Simulation summary

r²SCAN+D3(BJ) predicts that a Br_{N} center (3-fold site) in hexagonal ditungsten trinitride (site fraction 1/24) has a length of lattice vector a of 2.890 Å, a length of lattice vector c of 16.09 Å, a doped-site bond distance d_avg, averaged over the 3 nearest neighbours of 2.582 Å and a volume change per atom of 4.749 %.
r²SCAN+rVV10 gives Si substituting for Pb in rock-salt PbSe in Fm-3m (25% Si) a length of lattice vector a of 6.079 Å, a doped-site bond distance d_avg, averaged over the 6 nearest neighbours of 3.043 Å and a volume change per atom of -3.529 %.
In experiments on Cs2PtF6 (Fm-3m), a = 9.055 Å (X-ray powder diffraction). DFT-r2SCAN gives Cs₂PtF₆ (caesium hexafluoroplatinate(IV)) in Fm3̄m a length of lattice vector a of 9.011 Å, a density ρ of 5.219 g/cm^3, an average nearest-neighbor distance of 2.233 Å and a minimum nearest-neighbour distance of 1.957 Å.
DFT-r2SCAN predicts that a Nb_{V} center in A15 V₃Pt (site fraction 1/24) has a length of lattice vector a of 4.802 Å, a doped-site bond distance d_avg, averaged over the 14 nearest neighbours of 2.828 Å and a volume change per atom of 1.184 %.
DFT-r2SCAN gives CsNa₂Bi in Pmmn a length of lattice vector a of 5.502 Å, a b-axis length of 7.726 Å and a length of lattice vector c of 7.751 Å.
DFT-PBEsol gives a (100) film of Ti3GaAl2 (about 8 Å thick ({112} on the underlying tetragonal axes)) a length of lattice vector a of 3.932 Å, a b-axis length of 5.619 Å, an average nearest-neighbor distance of 2.748 Å and a thickness excluding van der Waals radii of 7.120 Å.
r²SCAN+rVV10 gives W2TiMoTe8 in Pmm2 a length of lattice vector a of 3.574 Å, a b-axis length of 14.04 Å and a length of lattice vector c of 6.233 Å.
DFT-r2SCAN gives a Sb_{Te} center (site 5 of 6) in ordered Zn₀.₅Cd₀.₅Te in P3m1 (site fraction 1/18) a length of lattice vector a of 4.440 Å, a length of lattice vector c of 22.31 Å, a doped-site bond distance d_avg, averaged over the 4 nearest neighbours of 2.743 Å and a volume change per atom of -0.419 %.
DFT-PBEsol predicts that PdZn₃ in I4/mmm has a length of lattice vector a of 3.773 Å, a length of lattice vector c of 15.35 Å, a density ρ of 9.197 g/cm^3, an average nearest-neighbor distance of 2.668 Å and a minimum nearest-neighbour distance of 2.668 Å.
DFT-r2SCAN gives a S_{P} center in BaGaP₂O₈ in C2/m (site fraction 1/8) a length of lattice vector a of 8.114 Å, a b-axis length of 5.167 Å, a length of lattice vector c of 7.773 Å, a doped-site bond distance d_avg, averaged over the 4 nearest neighbours of 1.479 Å and a volume change per atom of -0.112 %.
DFT-r2SCAN gives Ga₅P₂AsSb₂ in C2 a length of lattice vector a of 5.764 Å, a b-axis length of 28.87 Å and a length of lattice vector c of 4.074 Å.
DFT-HSE06 gives a Se_{Zn} center in ZnWO₄ (zinc tungsten oxide) in P2/c (site fraction 1/4) a length of lattice vector a of 4.851 Å, a b-axis length of 6.373 Å, a length of lattice vector c of 4.899 Å, a doped-site bond distance d_avg, averaged over the 6 nearest neighbours of 2.439 Å and a volume change per atom of 12.46 %.